Computed values

1. wolframite-type InTaO$_4$: revPBE+D3 formation energy from the elements -2.28 eV atom⁻¹
2. MgB$_4$ (Pnma): r2SCAN+D3 formation energy from the elements -0.18 eV atom⁻¹ [lab value: formation enthalpy = -71.93 kJ/mol (calorimetry)]
3. aluminate sodalite Ca$_4$Al$_6$WO$_{16}$ (I-43m): RPBE formation energy from the elements -2.81 eV atom⁻¹
4. VOCl (Pmmn): rVV10 formation energy from the elements -1.99 eV atom⁻¹ [lab value: formation enthalpy = -600 kJ/mol (298.15 K)]
5. Na$_2$ZnGe$_2$S$_6$ (Cc): vdW-DF-cx formation energy from the elements -0.74 eV atom⁻¹
6. GaCl$_3$ (C2/m): r2SCAN meta-GGA formation energy from the elements -1.31 eV atom⁻¹ [lab value: formation enthalpy = -525 kJ/mol (298 K, thermochemical tables)]
7. YbTe (Fm-3m): vdW-DF2 formation energy from the elements -1.51 eV atom⁻¹
8. malayaite (CaSnSiO$_5$): BEEF-vdW formation energy from the elements -2.52 eV atom⁻¹
9. K3Mo10O30 (C2/m): revPBE formation energy from the elements -1.90 eV atom⁻¹
10. Na2In2GeSe6 (Cc): vdW-DF3-opt2 formation energy from the elements -0.65 eV atom⁻¹
11. chalcopyrite CuAlS2 (I-42d): revTPSS formation energy from the elements -0.74 eV atom⁻¹
12. In$_4$Te$_3$ (Pnnm): optB86b-vdW formation energy from the elements -0.27 eV atom⁻¹ [lab value: formation enthalpy = -235.5 kJ/mol (powder, 298.15 K, bomb calorimetry of the reaction with Te to InTe)]